Simulation summary

formula  symmetry  method  V/N [Å3/atom]  experiment
Pb₃Mg₃(TeO₆)(PO₄)₂  P321, No. 150  r²SCAN+rVV10  13.7  volume 13.88 Å³/atom (296 K, diffraction)
CoMnF₄  P2/m, No. 10  r²SCAN+U  12.3  -
BiHgO₃  R3, No. 146  r²SCAN+D4  14.8  -
Li₂PtGa  F-43m, No. 216  r2SCAN  13.6  volume 13.97 Å³/atom (diffraction)
h-ScRuSi  -  PBEsol  15.1  -
AlCrF5  C2/c  r²SCAN+rVV10  11.7  -
NaPdH₃  Pm-3m, No. 221  r2SCAN  9.2  -
YRh3B2  P6/mmm  PBE  13.3  -